formula, space group, theory, low-frequency dielectric constant, lab value
Cd2SiO4, "Pnma, No. 62", HSE06, 6.7, -
CdBeS2, "I-42d, No. 122", r²SCAN, 8.9, -
CaLaFeSbO6, "P1, No. 1", "r2SCAN+U, with HSE06's ε∞", 17.5, -
Ca3MoO6, Cmc21, r²SCAN, 8.0, -
NaGaTeO5, "C2/c, No. 15", r2SCANh, 9.4, -
tetragonal BaWO4, -, HSE06, 9.1, "static permittivity = 8.4 (powder, microwave permittivity measurement)"
Ti3SnO8, P2, HSE06, 46.7, -
CuTaO3, C2/m, r2SCANh, 12.1, -
CuMnO2, C2/m, "r2SCAN+U, with HSE06's ε∞", 9.4, -
InAl2N3, "Cmc21, No. 36", HSEsol, 9.3, -
cubic Sc2O3, Ia-3, r2SCAN0, 13.6, static permittivity = 14.5
Nd2Sn2O7, "Fd-3m, No. 227", r²SCAN, 17.0, -